DFT results

Measurements on unstrained TaP (non-centrosymmetric body-centred tetragonal (NbAs type), I41md) find a highest zone-centre phonon of 410.9 cm⁻¹ (single crystal, 300 K, polarized micro-Raman). Calculations on TaP [I41md] (+1.6% biaxial strain in the (001) plane, other dimensions held) with GGA-PBEsol (remark: without LO-TO splitting) yield a highest-frequency Γ mode without LO–TO splitting of 396 cm^-1.
With GGA-PBEsol, we obtain for MgCdPd3Si [R3m] (+0.8% uniaxial strain along [1-100]) (remark: without LO-TO splitting) a highest-frequency Γ mode without LO–TO splitting of 366 cm^-1.
With r²SCAN, we obtain for NiTe [R3m] (remark: without LO-TO splitting) a highest-frequency Γ mode without LO–TO splitting of 236 cm^-1.
With HSE06, we obtain for ordered HfGe0.25Sn0.75 [P-43m] (remark: without LO-TO splitting) a highest-frequency Γ mode without LO–TO splitting of 195 cm^-1.
With MACE-MPA-0 (machine-learned potential), we obtain for Ti2PdCu [P4/mmm] (remark: doubtful: it relaxed to a cell whose proportions differ from the given one's by over 8%; without LO-TO splitting) a highest-frequency Γ mode without LO–TO splitting of 239 cm^-1.
Calculations on TiIrGe [P-6m2] with r²SCAN (remark: without LO-TO splitting) yield a highest-frequency Γ mode without LO–TO splitting of 260 cm^-1.
Calculations on Y6In2GaP3 [C2/m] (+1% biaxial strain in the (010) plane) with PET-OMat-S (machine-learned potential) (remark: without LO-TO splitting) yield a highest-frequency Γ mode without LO–TO splitting of 302 cm^-1.
Calculations on Zr2NbCo2 [Immm] (+3.6% biaxial strain in the (001) plane) with GGA-PBEsol (remark: without LO-TO splitting) yield a highest-frequency Γ mode without LO–TO splitting of 221 cm^-1.
Calculations on B2Al4P5As [P3m1] (+1.5% biaxial strain in the (0001) plane, other dimensions held) with CHGNet 0.3.0 (machine-learned potential) (remark: without LO-TO splitting) yield a highest-frequency Γ mode without LO–TO splitting of 636 cm^-1.
With r²SCAN, we obtain for WAlO4 [C2/m] (remark: without LO-TO splitting) a highest-frequency Γ mode without LO–TO splitting of 895 cm^-1.
Calculations on ordered Hg0.75Zn0.25S0.5Te0.5 [Pmm2] with r²SCAN (remark: without LO-TO splitting) yield a highest-frequency Γ mode without LO–TO splitting of 252 cm^-1.
With r2SCAN+D3(BJ), we obtain for ordered SnS1.5Te0.5 [Pm] (remark: without LO-TO splitting) a highest-frequency Γ mode without LO–TO splitting of 316 cm^-1.
Calculations on Mg4Mn4Si3Ge [I4mm] (+1% uniaxial strain along [110]) with PET-OMat-S (machine-learned potential) (remark: not the ground state; without LO-TO splitting) yield a highest-frequency Γ mode without LO–TO splitting of 358 cm^-1.
With HISS, we obtain for Ti2Se [P63/mmc] (remark: without LO-TO splitting) a highest-frequency Γ mode without LO–TO splitting of 360 cm^-1.
Calculations on As2Se3 [C2/m] (-1% uniaxial strain along [010]) with HSE06+D3(BJ) (remark: without LO-TO splitting) yield a highest-frequency Γ mode without LO–TO splitting of 265 cm^-1.
With HSE06, we obtain for AlLaZnIn2 [I4mm] (remark: without LO-TO splitting) a highest-frequency Γ mode without LO–TO splitting of 335 cm^-1.
Calculations on CsNbI6 [R-3m] with PET-MAD-S 1.6 (machine-learned potential) (remark: without LO-TO splitting) yield a highest-frequency Γ mode without LO–TO splitting of 164 cm^-1.
Calculations on TaRuN2 [P321] with PET-OMAD-S (machine-learned potential) (remark: without LO-TO splitting) yield a highest-frequency Γ mode without LO–TO splitting of 702 cm^-1.
Calculations on ReNi2 [Cmcm] with r²SCAN (remark: without LO-TO splitting) yield a highest-frequency Γ mode without LO–TO splitting of 280 cm^-1.
With GGA-PBEsol, we obtain for WC-type ZrTe (+2.4% biaxial strain in the (10-10) plane, other dimensions held) (remark: without LO-TO splitting) a highest-frequency Γ mode without LO–TO splitting of 192 cm^-1.
With r²SCAN, we obtain for AgZnSbO4 [I-4] (remark: without LO-TO splitting) a highest-frequency Γ mode without LO–TO splitting of 744 cm^-1.
Calculations on ordered Mg0.25Hg0.25Zn0.5Te [P-4m2] with PBEsol+D3 (remark: without LO-TO splitting) yield a highest-frequency Γ mode without LO–TO splitting of 311 cm^-1.
With GGA-PBEsol, we obtain for YZr2N3 [I4/mmm] (-0.5% biaxial strain in the (001) plane) (remark: without LO-TO splitting) a highest-frequency Γ mode without LO–TO splitting of 507 cm^-1.
Calculations on MgGeBi2 [I-42d] with GGA-PBEsol (remark: without LO-TO splitting) yield a highest-frequency Γ mode without LO–TO splitting of 228 cm^-1.